Tl8Cd3Zn9Te16 (P1)
functional: DFT-r2SCAN
K_0: 31 GPa

MgN3Nb2 (P6_3/mcm, No. 193)
functional: DFT-r2SCAN
K_0: 277 GPa

NSc3V5 (P4/mmm, No. 123)
functional: DFT-r2SCAN
K_0: 124 GPa

ScVO3 (Pnma)
functional: r²SCAN+U
K_0: 202 GPa

Cr3GeSiV3 (Ia-3, No. 206)
functional: DFT-PBEsol
K_0: 234 GPa

CaFLaO4 (P1, No. 1)
functional: DFT-r2SCAN
K_0: 80 GPa

KSiB3 (R-3m)
functional: r²SCAN+rVV10
K_0: 104 GPa

CsGaP2 (P2_12_12_1, No. 19)
functional: DFT-r2SCAN
K_0: 34 GPa

CoN5Y4 (Immm, No. 71)
functional: DFT-r2SCAN
K_0: 178 GPa

Ag5O4PSe (P4/nmm, No. 129)
functional: r²SCAN+rVV10
K_0: 78 GPa

Ba2PN3 (Cmce)
functional: r²SCAN+rVV10
K_0: 91 GPa

FeO6S2 (P-1, No. 2)
functional: r²SCAN+U
K_0: 34 GPa

h-BN
functional: r²SCAN+rVV10
K_0: 145 GPa
measured: bulk modulus = 27.4 GPa (hexagonal layered, AA' stacking, 300 K, high-pressure powder XRD in diamond anvil cell)

ZrTiNb3In (P4mm)
functional: r²SCAN+rVV10
K_0: 134 GPa

Bi3Fe2GaO9 (Cc, No. 9)
functional: r²SCAN+U
K_0: 111 GPa

N2SSc3 (P6_3/mmc, No. 194)
functional: DFT-r2SCAN
K_0: 166 GPa